First-principles data

We ran PET-OMat-S (machine-learned potential) on monoclinic ordered CsK<sub>0.5</sub>Rb<sub>0.5</sub>PtC<sub>2</sub> (Cm) and found that its polycrystalline transverse sound velocity is 1.781 km/s and its elastic Debye temperature θ<sub>D</sub> is 195.0 K.
When trigonal ordered CsLaS<sub>0.5</sub>Se<sub>1.5</sub> (P3m1) ((0001) plane strained biaxially by +1.5%, remaining dimensions unchanged) is calculated with r2SCAN meta-GGA, the total energy per atom referenced to zero strain is 4.145 meV atom⁻¹ and the mean in-plane normal stress in the tension-positive convention is 1.213 GPa.
When MgGeP2O8 (C2/m) is calculated with r2SCAN meta-GGA, the minimum first-shell distance around Mg is 1.971 Å and the longest Mg bond length in the first coordination shell is 2.218 Å.
We ran DFT (PBEsol) on monoclinic Ag<sub>4</sub>SrPbO<sub>4</sub> (C2) and found that its CBM effective mass is 0.64 m0.
When Mo2VC2 (R-3m) is calculated with HSE06 hybrid DFT, the formation enthalpy is -0.27 eV/atom.
When trigonal NaInS<sub>2</sub> (P3m1) is calculated with SOGGA, the lowest zone-centre optic mode frequency (negative when imaginary) is 90.11 cm⁻¹, the average high-frequency dielectric constant is 5.525 and the n<sub>∞</sub> (orientational average) is 2.351.
We ran PET-OMAD-S (machine-learned potential) on monoclinic ZrTaC (C2/m) and found that its formation enthalpy is -0.63 eV/atom.
We ran PET-MAD-S 1.6 (machine-learned potential) on monoclinic ordered InSi<sub>0.25</sub>Ge<sub>0.75</sub>P (Cm) and found that its elastic Debye temperature θ<sub>D</sub> is 307.5 K.
When cubic BaSrLuAsO<sub>6</sub> (F-43m) is calculated with MACE-MPA-0 (machine-learned potential), the elastic Debye temperature θ<sub>D</sub> is 488.2 K.
We ran MACE-MPA-0 (machine-learned potential) on Ni3AuIn4 (Im-3m) and found that its arithmetic mean of the Voigt and Reuss shear moduli is 18.76 GPa, its aggregate Young's modulus Y (VRH) is 53.11 GPa, its elastic tensor component C<sub>11</sub> is 113.6 GPa, its elastic tensor component C<sub>12</sub> is 100.1 GPa, its elastic tensor component C<sub>44</sub> is 36.19 GPa and its ν<sub>H</sub> is 0.415.
When monoclinic ordered SnS<sub>0.5</sub>Se<sub>0.25</sub>Te<sub>0.25</sub> (C2/m) is calculated with DFT-LDA, the theoretical band-gap energy is 0.00 eV.
When tetragonal Nb<sub>2</sub>Rh (I4/mcm) is calculated with r2SCAN+D3(BJ)-ATM, the near-Fermi-level density of states (DOS, window half-width ≈ 0.2 eV) is 0.767 states/eV per atom.
We ran DFT (PBEsol) on hexagonal Zr<sub>3</sub>CuAl<sub>3</sub>Ge<sub>2</sub> (P-62m) (remark: doubtful: the average over energy may be far from the value at the Fermi level itself, and can even change the other way) and found that its near-Fermi-level density of states (DOS, window half-width ≈ 0.2 eV) is 0.335 states/eV per atom.
We ran DFT-LDA on tetragonal CaMgAgAlS<sub>4</sub> (I-4) and found that its average high-frequency dielectric constant is 4.924, its n<sub>∞</sub> (orientational average) is 2.219 and its birefringence (n<sub>e</sub> − n<sub>o</sub>) is -0.104.
We ran r2SCAN meta-GGA on LaAg4Zn (Cmmm) (remark: without LO-TO splitting) and found that its top zone-centre optical mode is 184 cm⁻¹.
We ran HSE06 hybrid DFT on tetragonal Cs<sub>3</sub>AuI<sub>2</sub> (I4/mmm) and found that its theoretical smallest direct gap is 3.389 eV, its reciprocal of the direction-averaged inverse hole effective mass is 1.324 m0, its arithmetic mean of the Voigt and Reuss shear moduli is 4.14 GPa, its aggregate Young's modulus Y (VRH) is 10.65 GPa, its elastic tensor component C<sub>11</sub> is 13.61 GPa and its elastic tensor component C<sub>12</sub> is 8.81 GPa.
When unstrained MoO3 (orthorhombic alpha, Pnma) is measured, the highest zone-centre phonon is 994 cm⁻¹ (powder, micro-Raman). When ε-MoO<sub>3</sub> (+4.5% (001) biaxial strain) is calculated with DFT-LDA (remark: without LO-TO splitting), the top zone-centre optical mode is 1024 cm⁻¹.
When rhombohedral ordered CaS<sub>0.5</sub>Se<sub>0.5</sub> (R-3m) (+1.5% [0001] uniaxial strain) is calculated with DD-PBE0, the theoretical band-gap energy is 3.33 eV.
We ran DFT (PBEsol) on tetragonal Ir<sub>2</sub>CuZn (P4mm) (-1.5% [100] uniaxial strain) and found that its volume per atom is 13.2 Å³ per atom.
When orthorhombic Al<sub>2</sub>S<sub>2</sub>Se (Imm2) is calculated with PET-OMAD-S+D3(BJ) (machine-learned potential), the arithmetic mean of the Voigt and Reuss shear moduli is 29.34 GPa, the aggregate Young's modulus Y (VRH) is 70.88 GPa, the ν<sub>H</sub> is 0.208, the polycrystalline longitudinal sound velocity is 5.064 km/s, the polycrystalline transverse sound velocity is 3.075 km/s and the elastic Debye temperature θ<sub>D</sub> is 366.1 K.
We ran M06-SX on rhombohedral AuInSe<sub>2</sub> (R-3m) and found that its theoretical band-gap energy is 1.06 eV.
We ran DFT (PBEsol) on hexagonal LiLa<sub>2</sub>C<sub>3</sub>O<sub>9</sub>F (P-6m2) and found that its static dielectric constant is 22.0.
We ran DD-r2SCANH on In3AlP2As2 (Amm2) (+1% uniaxial strain along [001]) and found that its theoretical smallest direct gap is 1.447 eV.
When tetragonal ordered Mg<sub>0.5</sub>Cd<sub>0.5</sub>S (I4<sub>1</sub>/amd) is calculated with DFT-LDA, the formation enthalpy is -1.08 eV/atom.
When tetragonal HfMo<sub>5</sub> (P4/mmm) is calculated with HISS+SOC, the theoretical band-gap energy is 0.00 eV.
We ran M08-HX on rhombohedral ordered In<sub>0.25</sub>Ga<sub>0.5</sub>Al<sub>0.25</sub>P (R3m) and found that its theoretical band-gap energy is 3.83 eV.
We ran HSE06 hybrid DFT on CsRbInBr5 (Pmmm) and found that its calculated density is 3.655 g cm⁻³, its mean NN distance is 2.969 Å, its cell parameter a is 5.487 Å, its b is 7.699 Å, its c is 7.879 Å and its average distance between Cs and its 10 nearest neighbours is 3.924 Å.
When CsKPdGe2 (P-6m2) is calculated with DFT (PBEsol), the volume per atom is 41.1 Å³ per atom.
We ran HSE06 hybrid DFT on orthorhombic Ga<sub>2</sub>BN<sub>2</sub>P (Imm2) and found that its theoretical band-gap energy is 2.19 eV.
We ran DFT (PBEsol) on tetragonal ordered ZnSn<sub>0.5</sub>Si<sub>0.5</sub>N<sub>2</sub> (I-4) and found that its volume per atom is 11.7 Å³ per atom.
When monoclinic Ca<sub>2</sub>Sn<sub>3</sub>O<sub>8</sub> (C2/m) is calculated with DD-r2SCANH, the theoretical band-gap energy is 5.78 eV.
When tetragonal BaPtGaSn<sub>2</sub> (I4mm) is calculated with r2SCAN meta-GGA, the near-Fermi-level density of states (DOS, window half-width ≈ 0.2 eV) is 0.330 states/eV per atom, the ħω_p (directional average) is 3.829 eV, the unscreened plasma energy in the basal plane is 3.635 eV, the ħω_p,c is 4.188 eV, the directionally averaged resistivity–mean free path product is 24.30 10⁻¹⁶ Ω m² and the (ρλ)_ab is 26.80 10⁻¹⁶ Ω m².